crystal & symmetry & case & method & remark & result & experiment \\
\hline
NSc3Se3 & P-62m & C_N, 25% C doping & DFT-LDA & - & density of states within about 0.4 eV of the Fermi level 0.174 states/eV per atom & - \\
rock-salt OZn & - & - & GGA-PBE & - & volume 10.3 Å³ per atom & OZn (P63mc): volume 11.90 Å³/atom (293 K, diffraction) \\
Al2As3Ga & P3m1 & Sb_As (next to 1 Al and 3 Ga), 1 out of 12 & r²SCAN & - & calculated widest gap near the Fermi level 1.313 eV; calculated gap between filled and empty levels 1.313 eV & - \\
Ru2PSb & Pmn21 & (100) surface, 9.4 Å film & r²SCAN & - & density of states within about 0.2 eV of the Fermi level 0.661 states/eV per atom & - \\
IMoP & P6_3mc & 2D sheet, 3 ML & PBE+D3(BJ) & - & mean distance to the nearest neighbour 2.551 Å; height between the outermost atoms 15.91 Å; mean spacing of the layers 6.208 Å & - \\
rock-salt PbSe (110) & Fm-3m & 15.4 Å thick & GGA-PBEsol & - & electron affinity 4.43 eV & PbSe (Fm-3m): electron affinity 4.2 eV \\
BaPS3 & P2_1/c & - & GGA-PBEsol & - & calculated widest gap near the Fermi level 3.030 eV; calculated gap between filled and empty levels 3.030 eV & band gap 4.3 eV (powder, 295 K, UV-vis diffuse reflectance) \\
ordered GaTeCl0.5I0.5 & P2/m & 2D sheet, 2 ML & HSE06@PBE & - & calculated band gap 2.44 eV & - \\
Ga2InO6Sc & P-3m1 & - & SevenNet-l3i5 (machine-learned potential) & - & shear modulus (Hill average) 74.48 GPa; Young's modulus (Hill average) 195.2 GPa; elastic constant C11 259.9 GPa; elastic constant C12 135.0 GPa; elastic constant C13 124.9 GPa; elastic constant C33 255.2 GPa & - \\
O5TaV & Pnma & Zr_Ta, 1 out of 4 & HSE & - & calculated widest gap near the Fermi level 2.164 eV; calculated gap between filled and empty levels 0.000 eV; largest spin moment on one atom 0.241 μB & - \\
GaInTe5 (100) & I-4 & 7.9 Å thick & GGA-PBEsol & - & electron affinity 4.14 eV & - \\
Bi4CoMn & P2/m & - & GGA-PBE & - & magnetic moment 0.47 μB per atom & - \\
Au2Ti (001) & I4/mmm & 8.5 Å thick & GGA-PBEsol & - & density of states within about 0.2 eV of the Fermi level 1.157 states/eV per atom; spin polarisation near the Fermi level 12.37 %; largest spin moment on one atom 0.134 μB & - \\
Pt4SSe7 & - & Sb substituting for Pt (site 1 of 3) in a sheet, 1 in 8 & r²SCAN+rVV10 & doubtful: it includes the strain energy of another functional's geometry & substitution energy 0.91 eV & - \\
Mo2CSi & Pmn21 & (100) surface, 7.5 Å film & r²SCAN & - & surface energy 2.66 J/m² & - \\
B6P & R-3m & neutral V_P, periodic cell with 28 atoms & MS2 & doubtful & calculated widest gap near the Fermi level 0.395 eV & undoped B6P (boron carbide type, R-3m): band gap 3.3 eV (300 K, indirect, E perpendicular to c, optical absorption) \\